DFT results

triclinic K2Sn2Se5O in P1 / HSE06 / computed minimum direct energy gap: 2.362 eV
orthorhombic Cd5S3SeTe in Imm2 / revPBE0+SOC / computed minimum direct energy gap: 1.842 eV
LuScSe2BrCl in Pmm2, on the lattice of LuScS2BrCl / HSE06+D3 / computed minimum direct energy gap: 2.448 eV
orthorhombic TeO2 in P212121 / DD-RSH-CAM / computed minimum direct energy gap: 5.056 eV [expt.: TeO2 (alpha-TeO2 (paratellurite), P41212): smallest direct gap = 3.79 eV (powder, diffuse reflectance spectroscopy)]
tetragonal AgMg2GaO4 in I-42m, shear strain of +1.12% between the [001] and [100] directions / DD-PBE0 / computed minimum direct energy gap: 3.829 eV
monoclinic Cs2KInBr4 in P2/m, under an applied pressure of 6 GPa / HISS / computed minimum direct energy gap: 3.406 eV
Ag2PbCl4 in C2/m / DD-RSH-CAM / computed minimum direct energy gap: 5.298 eV
cubic Li6PO5Br in F-43m, at the lattice parameters of Li6PO5Cl / SOGGA / computed minimum direct energy gap: 5.394 eV
tetragonal ZnTiN2 in I-42d / r2SCAN / computed minimum direct energy gap: 2.851 eV
fluorite CaF2, +3% equibiaxial strain in (110) / HSE06 / computed minimum direct energy gap: 9.319 eV [expt.: unstrained CaF2 (fluorite, Fm-3m): smallest direct gap = 11.7 eV (single crystal, Γ15-Γ1 interband transition, above exciton peak, reflection spectra)]
monoclinic Cs2TiF4Cl2 in C2/m, under an applied pressure of 2 GPa / HSE06 / computed minimum direct energy gap: 4.882 eV
tetragonal Li2InGaSe4 in I-4 / DD-r²SCANH / computed minimum direct energy gap: 3.427 eV
tetragonal Mg2LaNbO6 in I4/m / MN12-SX / computed minimum direct energy gap: 3.045 eV
orthorhombic LuScTe2BrCl in Pmm2, -1.5% equibiaxial strain in (001) / HISS / computed minimum direct energy gap: 1.819 eV
monoclinic Pb2TiF8 in C2/m, at the lattice parameters of Sn2TiF8 / TASK / computed minimum direct energy gap: 3.846 eV
two-layer pseudowollastonite (CaSiO3) in C2/c, +2% equibiaxial strain in (001) / optB86b-vdW / computed minimum direct energy gap: 4.834 eV
orthorhombic Al5As3Sb2 in Imm2 / HSE06 / computed minimum direct energy gap: 1.388 eV
tetragonal Na2CdSnS4 in I-4, shear strain of +1.12% between the [110] and [001] directions / HISS / computed minimum direct energy gap: 3.504 eV
Rb2BaThS4 in P2/m, on the lattice of Rb2BaThSe4 / HISS / computed minimum direct energy gap: 3.667 eV
tetragonal CaTl2SiSe4 in I-42m / HSE06 / computed minimum direct energy gap: 1.529 eV
rhombohedral K3Ag3As2 in R-3m / r2SCAN / computed minimum direct energy gap: 1.389 eV
massicot (PbO) / optB86b-vdW / computed minimum direct energy gap: 2.190 eV [expt.: PbO (P4/nmm): smallest direct gap = 2.84 eV (300 K, optical absorption)]
rhombohedral InGa3AlP5 in R3m / r2SCAN / computed minimum direct energy gap: 1.522 eV
rhombohedral Sr2AuO2F in R-3m / HSE06 / computed minimum direct energy gap: 3.816 eV